Lattice constant a, by material and method

hexagonal Laves phase LaOs2: expt.: 5.419 Å (MgZn2 type (C14)) | calculated: PBE0 5.288 Å; hybrid DFT (HSE06) 5.294 Å; DFT-PBEsol 5.313 Å; DFT (LDA) 5.282 Å; DFT (r2SCAN) 5.341 Å
V4Zn5 (I4/mmm): expt.: 8.91 Å | calculated: DFT-PBEsol 8.707 Å
stannite-type Cu2CdSnTe4: expt.: 6.198 Å (powder); 6.2 Å | calculated: DFT-PBE 6.321 Å; DFT (r2SCAN) 6.255 Å; DFT-PBEsol 6.201 Å
SrC4O4 (I41/amd): expt.: 7.21 Å (SrADC type, tetragonal, 300 K, X-ray diffraction) | calculated: hybrid DFT (HSE06) 7.278 Å
ErMn2Si2 (I4/mmm): expt.: 3.905 Å (293 K, powder diffraction); 3.896 Å | calculated: DFT-PBEsol 3.833 Å
Ta3B2 (P4/mbm): expt.: 6.184 Å (U3Si2 type) | calculated: DFT-PBE 6.206 Å; DFT (r2SCAN) 6.183 Å; DFT-PBEsol 6.159 Å
LiFeAs (P4/nmm): expt.: 3.768 Å (100 K, diffraction) | calculated: DFT-PBE 3.781 Å; DFT-PBEsol 3.733 Å
Be12Mo (I4/mmm): expt.: 7.271 Å; 7.251 Å (D2b); 7.286 Å (ThMn12 type) | calculated: DFT (r2SCAN) 7.208 Å
PtTl2 (I4/mcm): expt.: 6.822 Å (diffraction) | calculated: DFT-PBE 7.043 Å; DFT (r2SCAN) 6.944 Å
fresnoite K2V3O8: expt.: 8.87 Å (fresnoite, 300 K) | calculated: PBE+U 9.025 Å
LuMn2Ge2 (I4/mmm): expt.: 3.939 Å (300 K) | calculated: DFT-PBEsol 3.836 Å; DFT (r2SCAN) 4.022 Å
double perovskite Ba2CdReO6: expt.: 8.325 Å (300 K, powder X-ray diffraction); 8.326 Å (300 K, synchrotron X-ray powder diffraction) | calculated: DFT (r2SCAN) 8.339 Å; DFT-PBEsol 8.29 Å